Simulation summary

With PET-OMat-S (machine-learned potential), we obtain for Pb2HfZrO6 (space group P4mm) a volume of 14.7 Å³/atom. With PBE+SOC, we obtain for FeCo (space group Pm-3m) (lattice fixed to that of TiCo) (remark: doubtful) a density of states within about 0.2 eV of the Fermi level of 0.579 states/eV per atom and a mean Fermi velocity of 3.773 10⁵ m/s. With DFT (PBE), we obtain for VSnHfSe6 (space group P3m1) (lattice fixed to that of VSnPtSe6) a density of states within about 0.2 eV of the Fermi level of 0.350 states/eV per atom, a spin polarisation near the Fermi level of 69.67 % and a largest spin moment on one atom of 1.895 μB. With DFT (LDA), we obtain for HfTi3N4 (space group Cmmm) (+2.25% shear deformation between [100] and [010]) a density of states within about 0.2 eV of the Fermi level of 0.389 states/eV per atom, an energy relative to the unstrained cell of 2.486 meV/atom and a shear stress of 3.630 GPa. Calculations on Al2PAs (space group Cm) (P = 6 GPa) with DFT (PBEsol) (remark: doubtful) yield a mean electron mass of 0.30 m_e. With DFT (r2SCAN), we obtain for Sn2BiTaO6 (space group Amm2) (remark: doubtful) a hole mass (harmonic mean over directions) of 0.768 m_e. With DFT (r2SCAN), we obtain for a two-dimensional crystal of germanium phosphide a lattice constant a of 3.620 Å, a lattice constant b of 21.22 Å, a mean distance to the nearest neighbour of 2.338 Å, a height between the outermost atoms of 4.891 Å, a shortest distance from P to its first shell of neighbours of 2.332 Å and a longest distance from P to its first shell of neighbours of 2.371 Å. With PET-OMat-S+D3(BJ) (machine-learned potential), we obtain for BaNCSCl (space group P2_1/m) (uniaxial strain ∥ [010]: +1.5%) a volume of 23.3 Å³/atom. When unstrained BaNCSCl (P21/m) is measured, the volume is 23.32 Å³/atom (diffraction). Calculations on AuIn2Sb2 (space group Aea2) with DFT (PBEsol) (remark: doubtful) yield a density of states within about 0.2 eV of the Fermi level of 0.449 states/eV per atom. With GW (G0W0 from PBE), we obtain for yttrium tantalate (space group P-4m2) a calculated band gap of 3.82 eV. When YTaO4 (phase not stated) is measured, the optical gap is 5.0 eV (luminescence excitation spectrum). Calculations on FeCoPd (space group Imm2) with DFT (PBEsol) (remark: doubtful) yield a lattice constant a of 2.630 Å, a lattice constant b of 3.468 Å and a lattice constant c of 8.087 Å. With DFT (LDA), we obtain for Mg5STe4 (space group R3m) a density of 3.653 g/cm³, a mean distance to the nearest neighbour of 2.655 Å, a lattice constant a of 4.394 Å, a lattice constant c of 54.16 Å and a mean distance from the Mg site to its 4 nearest neighbours of 2.701 Å. With DFT (r2SCAN), we obtain for VCr2Sn (space group Fm-3m) (remark: doubtful) a density of states within about 0.2 eV of the Fermi level of 0.210 states/eV per atom, a mean Fermi velocity of 2.682 10⁵ m/s, a spin polarisation near the Fermi level of -52.84 %, a shear modulus (Hill average) of 90.53 GPa, a Young's modulus (Hill average) of 217.7 GPa and an elastic constant C11 of 215.4 GPa. Calculations on In4GaPAs4 (space group I4mm) with SevenNet-l3i5 (machine-learned potential) yield a volume of 22.9 Å³/atom. Calculations on zinc-blende CdTe (space group F-43m) (-0.5% biaxial strain in the (110) plane) with DFT (PBE) yield a calculated band gap of 0.53 eV. Experiment gives unstrained CdTe (zinc blende, F-43m) a band gap of 1.5 eV. Calculations on TiWN2 (space group P-6m2) (+2% biaxial strain in the (0001) plane, other dimensions held) with PBEsol+SOC (remark: doubtful: the average over energy may be far from the value at the Fermi level itself, and can even change the other way) yield a density of states within about 0.2 eV of the Fermi level of 0.500 states/eV per atom. With revPBE, we obtain for K2TaNbO6 (space group P4mm) (+2% (001) biaxial strain) (remark: doubtful) a mean electron mass of 0.43 m_e. With MACE-MPA-0 (machine-learned potential), we obtain for ScBiFe2O6 (space group R3) (remark: not the ground state) a shear modulus (Hill average) of 54.26 GPa, a Young's modulus (Hill average) of 143.1 GPa, an elastic constant C11 of 238.1 GPa, an elastic constant C12 of 123.3 GPa, an elastic constant C13 of 80.87 GPa and an elastic constant C33 of 171.0 GPa. Calculations on RbAuC2N2 (space group R-3) (+0.8% (0001) biaxial strain) with HSE06@PBE yield a calculated smallest direct gap of 4.304 eV. With DFT (r2SCAN), we obtain for Hf2TaNbC4 (space group C2/m) (-1.5% (001) biaxial strain) a longest distance from Ta to its first shell of neighbours of 2.251 Å and a strain normal to the (001) plane of 0.741 %. With DFT (LDA), we obtain for Cs3Ca2Cl7 (space group I4/mmm) (remark: doubtful: it includes the strain energy of another functional's geometry) an energy of formation of -2.59 eV/atom. With HSE06@PBE, we obtain for lithium calcium germanate (space group I-42m) (-0.5% (001) biaxial strain) a calculated band gap of 6.16 eV. With PBE+U, we obtain for Li3Cr3VO8 (space group C2/m) a largest spin moment on one atom of 2.920 μB. Calculations on Ag6AsPO8 (space group P23) (P = 12 GPa) with MACE-MPA-0 (machine-learned potential) yield a volume of 13.2 Å³/atom.